Simulation summary

Al4P2AsSb (P-42m); PBE0; calculated lowest direct bandgap: 1.830 eV
ordered SnS0.25Se0.75 (Pm), at 6 GPa; rev-vdW-DF2; a-axis length: 4.151 Å; lattice constant b: 4.072 Å; c: 11.09 Å; ρ: 6.592 g/cm^3; avg. NN distance rNN: 2.695 Å; mean bond length between the Sn site and its 3 nearest neighbours: 2.763 Å
NiCr2O4 (Fd-3m); rigid-ion Morse (force field); V/N: 10.5 Å^3/atom; vs experimental value: volume = 10.24 Å³/atom (302 K, diffraction)
ordered TaSi0.5Ge0.5 (Immm); DFT (PBEsol) (remark: doubtful: it includes the strain energy of another functional's geometry); enthalpy of formation: -0.17 eV per atom
B2PSb (P3m1); DFT (PBEsol) (remark: doubtful: it includes the strain energy of another functional's geometry); enthalpy of formation: 0.12 eV per atom
NiAl (nickel monoaluminide) (R-3m), -0.8% axial strain in the [1-100] direction; MACE-MPA-0 (machine-learned potential); energy relative to the unstrained structure: 0.314 meV atom⁻¹; axial stress under uniaxial loading (tensile positive): -0.992 GPa
ordered Mg0.5Zn0.5Cl2 (P2/m); MACE-MPA-0+D3(BJ) (machine-learned potential); Hill shear modulus: 11.60 GPa; aggregate Young's modulus Y (VRH): 29.11 GPa; VRH Poisson's ratio: 0.255
K4HgP2 (R-3m); rev-vdW-DF2; V/N: 35.4 Å^3/atom; vs experimental value: volume = 35.78 Å³/atom (diffraction)
Ge3Hf3N8 (R-3m); SevenNet-l3i5 (machine-learned potential); compression modulus: 184 GPa
Cd2Sn2SSe3 (R3m); HSE06 hybrid DFT; calculated bandgap energy: 0.38 eV
PbGe2Si3N8 (Pm); DFT (PBEsol); min. optical phonon freq. at Γ (imag. as negative): 50.55 cm⁻¹; ε∞ (isotropic average): 5.884
β-chromium(III) phosphate; DFT (PBEsol) (remark: not the ground state); electron effective mass m*: 1.19 m₀